compound  symmetry  system  functional  remark  result  lab value
K2BiIO6  Fm-3m  -  r2SCAN+D4  doubtful: it includes the strain energy of another functional's geometry  ΔH$_{f}$ -1.31 eV per atom  -
ordered Hg$_{0.25}$Zn$_{0.75}$S$_{0.25}$Te$_{0.75}$  #160  -  DFT-PBEsol  -  frequency of the lowest Γ-point optical mode (negative values denote imaginary frequencies) 20.92 cm^-1  -
ScLa$_{2}$  #139  -  DFT-HSE06  doubtful: it includes the strain energy of another functional's geometry  ΔH$_{f}$ 0.11 eV per atom  -
SrMg$_{2}$P$_{2}$O$_{8}$  #147  -  mBJ  -  electron effective mass m* 0.57 m_0  -
BeOsSi  #107  -  TM  -  electron effective mass m* 0.51 m_0  -
Pb$_{3}$Ta$_{2}$O$_{8}$  #166  -  DFT-PBEsol  -  atomic volume 16.0 Å3/atom  -
Y$_{2}$ScSi$_{6}$  #191  -  DFT-r2SCAN  -  ρ 3.917 g/cc; mean nearest-neighbor separation 2.560 Å; lattice constant a 7.016 Å; c lattice constant 3.891 Å; mean Si-site bond distance (CN = 3) 2.339 Å  -
YCuS$_{2}$  #156  lattice fixed to that of YCuSe$_{2}$  DFT-PBEsol  without LO-TO splitting  highest Γ-point phonon frequency 276 cm^-1  -
RbKMgH$_{4}$  #107  P = 15 GPa  HSE06+BSE  -  binding energy of the lowest zero-momentum exciton 0.474 eV; n$_{BSE}$(589 nm) 2.048  -
Pb4S2SeTe  P4mm  +4.5% uniaxial strain along [100]  rev-vdW-DF2  doubtful: the gap is so narrow that the bands may be crossed or inverted  calculated energy gap 0.05 eV  -
YZr$_{2}$Ni$_{2}$  #139  -  DFT-r2SCAN  without LO-TO splitting  highest Γ-point phonon frequency 261 cm^-1  -
MgNi2Al  P4/mmm  -  mBEEF  -  atomic volume 12.6 Å3/atom  -
TiRuAl$_{2}$  #123  -  DFT-r2SCAN  -  ΔH$_{f}$ -0.58 eV per atom  -
Mg2Cd2HgTe5  R3m  -  HISS+SOC  -  calculated energy gap 1.25 eV  -
Ca3Y  Pm-3m  -  rev-vdW-DF2  without LO-TO splitting  highest Γ-point phonon frequency 181 cm^-1  -
Ge3Te4  R-3m  -  rVV10  without LO-TO splitting  highest Γ-point phonon frequency 180 cm^-1  -
ordered In$_{0.2}$Ga$_{0.8}$N  #119  -  SOGGA11-X  -  calculated energy gap 4.11 eV  In0.2Ga0.8N (alloy, P63mc): band gap 2.58 eV (film, 51 nm, band-edge photoluminescence peak)
In2Al2PN3  P3m1  -  PET-OMAD-S (machine-learned potential)  -  ΔH$_{f}$ -0.36 eV per atom  -
V2CuAgO4  P-6m2  -  PET-OMat-S (machine-learned potential)  doubtful: it relaxed to a cell whose proportions differ from the given one's by over 8%  frequency of the lowest Γ-point optical mode (negative values denote imaginary frequencies) 47.06 cm^-1  -
In$_{7}$NP$_{6}$  #119  -  DFT-PBEsol  -  C$_{33}$ 96.31 GPa; C$_{44}$ 42.79 GPa; ν$_{H}$ 0.303; Vickers hardness (empirical model) 4.991 GPa; longitudinal wave speed c$_{L}$ in a polycrystal 4.823 km s⁻¹; transverse sound velocity v$_{t}$ of the polycrystalline aggregate 2.566 km s⁻¹  -
LaCu$_{2}$Ga$_{3}$  #191  -  DFT-PBEsol  -  bulk modulus B 99 GPa  -
CaCu  #166  -  DFT-PBEsol  doubtful  Fermi velocity averaged over the Fermi surface 4.928 10⁵ m/s; direction-averaged Drude plasma frequency 4.792 eV; unscreened plasma energy in the basal plane 4.917 eV  -
Ta$_{2}$Se$_{3}$  #11  (100) biaxial strain, ε = -2.4%  DFT-r2SCAN  -  atomic volume 19.7 Å3/atom  -
tetra-auricupride (AuCu)  -  +1% [110] uniaxial strain  PET-OMat-S (machine-learned potential)  -  frequency of the lowest Γ-point optical mode (negative values denote imaginary frequencies) 148.0 cm^-1  -
stannite Cu$_{2}$ZnSiTe$_{4}$  -  P = 3 GPa  DFT-PBEsol  -  atomic volume 24.8 Å3/atom  -
ordered Ta$_{0.5}$Nb$_{0.5}$  #227  -  DFT (LDA)  -  ΔH$_{f}$ 0.00 eV per atom  -
PdCuIn4  I422  -  DFT-PBEsol  -  frequency of the lowest Γ-point optical mode (negative values denote imaginary frequencies) 75.59 cm^-1; basal-plane ρ$_{e}$-ph at 300 K 9.593 μΩ-cm; c-axis ρ$_{e}$-ph at 300 K 11.28 μΩ-cm; electron-phonon coupling constant λ 0.503; 300 K electron mean free path 10.35 nm  -
Mg6SeSTe4  C2/m  -  DFT-PBEsol  without LO-TO splitting  highest Γ-point phonon frequency 299 cm^-1  -
CuPbAsO$_{4}$  #2  (001) biaxial strain, ε = +0.75%  DFT-r2SCAN  doubtful: a label or description may not fit the structure that was computed  static ε$_{r}$ 13.1  -
NiWSe$_{4}$  #13  -  BEEF-vdW  -  atomic volume 20.0 Å3/atom  -
CaPdTe  #187  -  rev-vdW-DF2  -  C$_{13}$ 19.87 GPa; C$_{33}$ 81.83 GPa; C$_{44}$ 13.39 GPa; ν$_{H}$ 0.394; longitudinal wave speed c$_{L}$ in a polycrystal 3.605 km s⁻¹; transverse sound velocity v$_{t}$ of the polycrystalline aggregate 1.508 km s⁻¹  -
Ba$_{2}$In$_{2}$O$_{5}$  #123  -  AM05  without LO-TO splitting  highest Γ-point phonon frequency 690 cm^-1  -